Computed values

Pt5NiAg4 (P4/mmm); BEEF-vdW; cell volume per atom 16.4 Å³/atom
TaAg2 (Immm); PBEsol; cell volume per atom 16.7 Å³/atom
K2PdHg2Cl8 (C2/m), (100) plane strained biaxially by -1.5%; r2SCAN; cell volume per atom 26.3 Å³/atom
In5SnBi2AsTe (P1); MACE-MPA-0 (machine-learned potential); cell volume per atom 36.5 Å³/atom
Y3Pd2Al7 (R-3m); r2SCAN; cell volume per atom 18.8 Å³/atom
manganese silicon nitride (P63/mmc); HISS (remark: not the ground state); cell volume per atom 9.8 Å³/atom; vs experimental value: MnSiN2 (Pna21): volume 10.83 Å³/atom (diffraction)
ordered In0.75Al0.25P0.75Sb0.25 (Pm); r2SCAN; cell volume per atom 26.5 Å³/atom
RuCo6Ni (P4/mmm); HSE12s (remark: doubtful: the cell isn't fully relaxed); cell volume per atom 12.8 Å³/atom
V6WFe (Amm2), (001) plane strained biaxially by +1%; r2SCAN; cell volume per atom 13.2 Å³/atom
BaSr2CaTe4 (P2/m); MACE-MPA-0 (machine-learned potential); cell volume per atom 38.3 Å³/atom
diiron silicide (P-62m), at 3 gigapascals; MACE-MPA-0 (machine-learned potential) (remark: doubtful: it relaxed to a cell whose proportions differ from the given one's by over 8%); cell volume per atom 11.1 Å³/atom
ZrTeFI (R3m), R3m order with 40% unlike pairs; HSE06+D3; cell volume per atom 25.3 Å³/atom
RuCoNiCu2Al5 (Amm2); PET-OMat-S (machine-learned potential); cell volume per atom 12.7 Å³/atom
AuAg5Sn6 (P-3m1); r2SCAN; cell volume per atom 23.1 Å³/atom
Be2Ge (Fm-3m); HSE06; cell volume per atom 12.8 Å³/atom
Zr4Ag3Au5 (I4mm); r2SCAN; cell volume per atom 19.2 Å³/atom